{"compound": "SnGeSe3", "space_group": "P-31m, trigonal", "method": "rev-vdW-DF2", "calculated electronic band gap [eV]": 0.00}
{"compound": "Sr3MgIn", "space_group": "Cmcm, orthorhombic", "method": "PBEsol", "DOS near E_F (about ±0.2 eV) [states/eV per atom]": 0.691}
{"compound": "Ca3Pd2Ga3Ge", "space_group": "P31m, trigonal", "system": "neutral vacancy on the Ga sublattice, vs. pure elements, 27 atoms/cell", "method": "MACE-MPA-0 (machine-learned potential)", "energy of formation [eV]": 0.99}
{"compound": "Cr2ZrS4", "space_group": "C2/m, monoclinic", "method": "PET-OMat-S (machine-learned potential)", "remark": "without LO-TO splitting", "ω_max(Γ) [cm⁻¹]": 351}
{"compound": "VCr", "space_group": "Imma, orthorhombic", "method": "PBEsol", "E_form [eV/atom]": -0.09}
{"compound": "Ca2ScAg4Ge3", "space_group": "P-4m2", "method": "HSE06", "DOS near E_F (about ±0.4 eV) [states/eV per atom]": 0.344}
{"compound": "ilmenite-type CuVO3", "space_group": "R-3", "system": "In substituting for Cu, 1 in 8", "method": "r²SCAN", "cell length a [angstrom]": 4.972, "length of lattice vector c [angstrom]": 14.13, "average distance from the impurity site to the 6 nearest atoms [angstrom]": 2.163, "relative variation of the volume per atom [%]": 1.973}
{"compound": "BaCuMnSe3", "space_group": "Cmcm", "system": "(110) surface, 11.4 Å film", "method": "r²SCAN", "DOS near E_F (about ±0.2 eV) [states/eV per atom]": 0.347, "spin polarization near E_F [%]": 93.98, "highest spin magnetic moment among all atomic sites [μB]": 4.336}
{"compound": "ordered GeTe0.75Se0.25", "space_group": "Pm-3m, cubic", "method": "LDA", "remark": "doubtful: the cell and its end members may not have kept one structure", "ΔH_mix relative to GeTe (Fm-3m) and GeSe (Fm-3m) [meV atom⁻¹]": 23.12}
{"compound": "cubic potassium silicofluoride", "method": "r²SCAN", "volume per atom [Å3/atom]": 14.3, "measured": "volume = 14.99 Å³/atom (diffraction)"}
{"compound": "Nb10FeCo", "space_group": "I4/mmm", "method": "PET-OMat-S (machine-learned potential)", "bulk modulus B [GPa]": 180}
{"compound": "Hf2ZrV2Se10", "space_group": "C2/m, monoclinic", "system": "P replacing Se (next to 2 Hf and 1 V), x_P = 10%", "method": "HSE06+D3(BJ)", "DOS near E_F (about ±0.4 eV) [states/eV per atom]": 0.205, "spin polarization near E_F [%]": 24.09, "total spin magnetic moment of the cell [μB]": 1.895, "highest spin magnetic moment among all atomic sites [μB]": 1.778}
{"compound": "ZrNbTaAu2", "space_group": "Cmcm, orthorhombic", "method": "r2SCAN+SOC", "remark": "doubtful: it includes the strain energy of another functional's geometry", "E_form [eV/atom]": -0.31}
{"compound": "K2P2O5F2", "space_group": "C2/c, monoclinic", "system": "Cs replacing K, 1 out of 8", "method": "HSE06", "calculated largest gap near E_F [eV]": 6.847, "calculated ε(lowest unoccupied) − ε(highest occupied) [eV]": 6.847}
{"compound": "Pt2Ag3", "space_group": "R-3m", "system": "Cd substituting for Ag (next to 6 Ag and 6 Pt), 1 in 21", "method": "r2SCAN+SOC", "remark": "doubtful: it includes the strain energy of another functional's geometry", "substitutional energy [eV]": -0.53}
{"compound": "HfZrAl4", "space_group": "F-43m", "system": "neutral Zr vacancy, 24-atom cell", "method": "MS-B86bl", "DOS near E_F (about ±0.4 eV) [states/eV per atom]": 0.405}